Simulation summary

Calculations on Y$_{6}$ScAlN$_{8}$ (C2/m) (-1% strain applied along the [001] axis) with SevenNet-0 (machine-learned potential) yield an atomic volume of 13.6 Å^3/atom.
Calculations on Ga4TeSe2S (P3m1) (-0.5% uniaxial strain along [11-20]) with PBE+D3(BJ) yield an atomic volume of 25.1 Å^3/atom.
With DFT (PBE), we obtain for TiTaNbCo$_{9}$ (P4mm) (-1% isotropic strain within the (001) plane) an atomic volume of 11.7 Å^3/atom.
Calculations on orthorhombic tungsten monoboride (+1.5% strain applied along the [001] axis) with MACE-MPA-0 (machine-learned potential) yield an atomic volume of 10.5 Å^3/atom. As measured, unstrained WB (I41/amd) has a volume of 10.27 Å³/atom (diffraction).
With DFT (PBEsol), we obtain for Au2O3I (R-3m) an atomic volume of 16.9 Å^3/atom.
With PBE+D3(BJ), we obtain for TaWS$_{2}$Se$_{2}$ (P$\bar{6}$m2) an atomic volume of 19.3 Å^3/atom.
With SevenNet-l3i5 (machine-learned potential), we obtain for GeSi3O8 (P3) an atomic volume of 16.7 Å^3/atom.
With MACE-MPA-0 (machine-learned potential), we obtain for Mn3Cu3ZnAl5 (P4mm) an atomic volume of 13.2 Å^3/atom.